Calculated properties

DFT (LDA) run on ordered In₀.₈Al₀.₂P [R3m, rhombohedral], -3% biaxial strain in the (0001) plane, other dimensions held finished: computed smallest direct gap = 1.031 eV [experiment: In0.8Al0.2P (P63mc): band gap 1.8 eV (nanostructure, 300 K, broad cathodoluminescence peak assigned to the shell)]
DFT (LDA) run on WN (tungsten mononitride) [P6₃/mmc, hexagonal] finished: formation energy = -0.65 eV per atom [experiment: WN (phase not stated): formation enthalpy -24 kJ/mol]
DFT (PBE) run on ordered W₀.₇₅Mo₀.₂₅Ge₀.₂₅Si₁.₇₅ [I4mm, tetragonal], -1.5% biaxial strain in the (110) plane finished: computed band gap = 0.00 eV
DFT (r2SCAN) run on indium monotelluride-II, -3% uniaxial strain along [001] finished: volume = 29.9 Å³ per atom [experiment: unstrained InTe (Fm-3m): volume 29.22 Å³/atom (diffraction)]
DFT (PBE) run on Ta3Nb4Ru7 [P4mm], +1.5% biaxial strain in the (001) plane finished: volume = 16.2 Å³ per atom
DFT (PBE) run on zinc-blende silver(I) bromide (remark: doubtful) finished: mean electronic relative permittivity = 4.415 [experiment: AgBr (NaCl type, Fm-3m): electronic permittivity 4.62]
DFT (PBEsol) run on Ni₃Fe [R-3m, rhombohedral], -1% uniaxial strain along [11-20] finished: density of states within about 0.2 eV of the Fermi level = 1.220 states/eV per atom, mean Fermi velocity = 2.691 10⁵ m/s, spin polarisation near the Fermi level = -62.67 %, largest spin moment on one atom = 2.352 μB, energy relative to the unstrained cell = 0.913 meV/atom, uniaxial stress, positive in tension = -2.749 GPa [experiment: unstrained Fe0.25Ni0.75 (Pm-3m): ordered moment 3.1 μB (single crystal, for Fe, 300 K, atomically ordered, neutron scattering)]
DFT (PBE) run on WReO6 [P4/mmm] (remark: doubtful: it includes the strain energy of another functional's geometry) finished: formation energy = -1.89 eV per atom
DFT (PBEsol) run on RbLaCuO₃ [Imm2, orthorhombic], at 8 GPa finished: lattice constant a = 3.538 Å, lattice constant b = 3.950 Å, lattice constant c = 12.18 Å, density = 6.553 g/cm³, mean distance to the nearest neighbour = 2.078 Å, shortest distance from La to its first shell of neighbours = 2.210 Å
DFT (LDA) run on 2H-WSSe [P6₃mc, hexagonal], -1% biaxial strain in the (0001) plane finished: computed band gap = 0.67 eV [experiment: WSSe (P3m1): optical gap 1.84 eV (film, 1 layer, photoluminescence band centre)]
rVV10 run on GeTi3C3Sn [P3m1] finished: volume = 16.2 Å³ per atom
DFT (r2SCAN) run on cubic sodium thioantimonate, at 0.5 GPa finished: lattice constant a = 7.116 Å, density = 2.940 g/cm³, mean distance to the nearest neighbour = 2.561 Å, shortest distance from S to its first shell of neighbours = 2.345 Å, longest distance from S to its first shell of neighbours = 2.345 Å, change in volume = -2.033 % [experiment: Na3SbS4 (cubic, I-43m) at ambient pressure: a = 7.191 Å]
hybrid DFT (HSE06) run on ordered GeS₀.₇₅Se₀.₂₅, atomically thin sheet finished: computed band gap = 1.78 eV
DFT (PBEsol) run on MgLiSn [F-43m, cubic] finished: density of states within about 0.2 eV of the Fermi level = 0.432 states/eV per atom, mean Fermi velocity = 8.573 10⁵ m/s
DFT (PBE) run on Al2PAs [P3m1], +2.4% biaxial strain in the (0001) plane finished: lattice constant a = 4.059 Å, lattice constant c = 6.445 Å, density = 2.888 g/cm³, mean distance to the nearest neighbour = 2.434 Å, shortest distance from Al to its first shell of neighbours = 2.398 Å, longest distance from Al to its first shell of neighbours = 2.492 Å
PET-MAD-S 1.6 (machine-learned potential) run on BaBiO₂Cl [Cmcm, orthorhombic] finished: volume = 22.1 Å³ per atom
rev-vdW-DF2 run on Pb₂Ga₂Te₅ [P-3m1, trigonal], -3% biaxial strain in the (11-20) plane finished: lattice constant c = 16.34 Å, density = 7.445 g/cm³, mean distance to the nearest neighbour = 2.934 Å, shortest distance from Te to its first shell of neighbours = 2.817 Å, longest distance from Te to its first shell of neighbours = 3.217 Å, strain normal to the (11-20) plane = 4.817 %
PET-OMat-S (machine-learned potential) run on LaCu₃Pt₂ [P6/mmm, hexagonal], +1.6% uniaxial strain along [1-100] finished: energy relative to the unstrained cell = 1.567 meV/atom, uniaxial stress, positive in tension = 1.784 GPa
DFT (PBEsol) run on GeSi9C4 [Cm], +1.5% biaxial strain in the (100) plane finished: computed band gap = 0.00 eV
DFT (LDA) run on ordered Cd₀.₅Zn₀.₅O [Cmmm, orthorhombic] finished: volume = 14.2 Å³ per atom
DFT (PBEsol) run on Hf3Zr2Si4N [R3m] finished: density of states within about 0.2 eV of the Fermi level = 0.442 states/eV per atom
SevenNet-0 (machine-learned potential) run on GaAlTe₃ [C2/m, monoclinic] finished: shear modulus (Hill average) = 11.00 GPa, Young's modulus (Hill average) = 29.84 GPa
revPBE run on CoFe [Cmmm, orthorhombic] finished: volume = 11.8 Å³ per atom [experiment: CoFe (Pm-3m): volume 11.66 Å³/atom (diffraction)]
PET-MAD-S 1.6 (machine-learned potential) run on LiCu₄PAs₂ [P4/mmm, tetragonal] finished: volume = 18.8 Å³ per atom